[PBE+U] K2CrMnF8 in No. 14: volume per atom = 15.0 Å^3/atom
[DFT-PBEsol] BaSrTi2O6 in P4/mmm, -0.75% biaxial strain in the (100) plane: average electron effective mass = 0.55 m0
[DFT (LDA)] Mg3Zn5Se2Te6 in R3m: mass density = 5.032 g/cc, avg. NN distance rNN = 2.567 Å, a = 4.244 Å, unit cell dimension c = 83.98 Å, mean distance d_avg of the 4 nearest atoms from the Zn site = 2.571 Å
[PET-OMat-S (machine-learned potential)] Ba2FeNiO6 in P4/mmm: volume per atom = 13.2 Å^3/atom
[TPSS] HfZrW2Mo2 in Imm2, at 3 GPa: DOS within ~0.2 eV of EF = 0.478 states/eV per atom
[LAK] GaCu2InO4 in No. 10 (remark: doubtful): orientationally averaged effective hole mass (harmonic average) = 1.272 m0
[SevenNet-l3i5 (machine-learned potential)] HfMo4N5 in C2/m: volume per atom = 10.9 Å^3/atom
[DFT-PBEsol] GaAl3B2N6 in No. 156, under 4 GPa: volume per atom = 9.0 Å^3/atom
[DFT-PBEsol] Ta5MoC3N3 in Imm2: ΔHf = -0.75 eV per atom
[MEAM (force field)] Pd3Fe in No. 139: ΘD (elastic) = 282.1 K
[MS2] rock-salt lead monotelluride in No. 225: Poisson's ratio (Voigt–Reuss–Hill average) = 0.246, longitudinal acoustic velocity (polycrystalline average) = 3.131 km/s, aggregate shear-wave velocity VS = 1.818 km/s, ΘD (elastic) = 186.4 K [lab value: Poisson's ratio = 0.26, longitudinal speed of sound = 2910 m/s, or 2.91 km/s (rock-salt, ultrasonic), transverse speed of sound = 1610 m/s (rock-salt, ultrasonic), Debye temperature = 176.9 K (from elastic constants, ultrasonic pulse echo)]
[DFT-PBEsol] InBNSb in No. 160: DOS within ~0.2 eV of EF = 0.139 states/eV per atom
[DFT-r2SCAN] stishovite (silicon(IV) oxide), -1.2% strain applied along the [110] axis: lowest zone-center optical phonon frequency (negative if imaginary) = 230.7 cm-1, ⟨ε∞⟩ = 3.254 [lab value: unstrained SiO2 (α-quartz, P3121): electronic permittivity = 2.4]
[DFT-r2SCAN] Ba2LaAg3O6 in No. 123 (remark: doubtful): DOS within ~0.4 eV of EF = 0.110 states/eV per atom
[PET-OMAD-S (machine-learned potential)] Mg2ZrTiS6 in No. 146, -3% strain applied along the [11-20] axis: E_strain = 4.694 meV per atom, tension-positive uniaxial stress = -2.523 GPa
[DFT-PBEsol] Zn2C in Pnnm, on the lattice of Cu2C: DOS within ~0.2 eV of EF = 0.088 states/eV per atom
[MACE-MPA-0 (machine-learned potential)] Na2PbTiO4 in I-4m2 (remark: without LO-TO splitting): highest phonon wavenumber at q = 0 (without LO–TO splitting) = 555 cm-1
[RPBE] MgCdS2 in R3m, -2% biaxial strain in the (0001) plane: average electron effective mass = 0.20 m0
[DFT-PBE] Nb2CS MAX phase: DOS within ~0.2 eV of EF = 0.409 states/eV per atom
[PBE+D3(BJ)] MoSSe in No. 8, biaxially strained by -2.4% in the (100) plane: d_max from Mo to its first coordination shell = 2.516 Å, relative change in the (100) interplanar spacing = 0.942 %
[GFN1-xTB (tight binding)] GeSi2N4 in No. 11, under 5 GPa: average electron effective mass = 1.08 m0
[DFT-PBEsol] IrMnO4 in Cmmm (remark: not the ground state): net magnetic moment μ = 0.35 Bohr magnetons per atom
[PET-OMAD-S (machine-learned potential)] MoRuN2 in No. 156: lowest zone-center optical phonon frequency (negative if imaginary) = -185.5 cm-1
[DFT-PBE] columbium carbide in No. 194: DOS within ~0.2 eV of EF = 0.477 states/eV per atom, Fermi velocity averaged over the Fermi surface = 4.437 10⁵ m/s